Simulation summary

Within HSE06, LiIBr2 (P63/mmc) is found to have a calculated band gap of 1.7 eV.
C27H22N2O (P-1) (at p = 1 GPa) was studied in PET-MAD-S 1.6+D3(BJ) (machine-learned potential), where its volume equals 8 Å³/atom. Measurements on C27H22N2O (P-1) at ambient pressure find a volume of 9.21 Å³/atom (110 K, diffraction).
Sr2Zn2InGa5 (C2) was studied in PBEsol, where its formation energy equals -0.4 eV/atom.
Sn4Ge2S3Te3 (P3m1) was studied in PBEsol0, where its calculated smallest direct gap equals 0.974 eV.
MnFe3Co3 (Fmm2) (+2.4% [010] uniaxial strain, lateral dimensions fixed) was studied in HSE06, where its density of states within about 0.2 eV of the Fermi level equals 0.308 states/eV per atom, its spin polarisation near the Fermi level equals -23.49 % and its largest spin moment on one atom equals 3.821 μB.
Within LDA, B1 hafnium mononitride is found to have a density of states within about 0.2 eV of the Fermi level of 0.302 states/eV per atom and a mean Fermi velocity of 11.01 10⁵ m/s.
Within r²SCAN, Nb4SiC3 (P63/mmc) is found to have a volume of 13 Å³/atom.
MgCd2Zn2O5 (I-4m2) (+1.6% biaxial strain in the (001) plane) was studied in MACE-MPA-0 (machine-learned potential), where its volume equals 14 Å³/atom.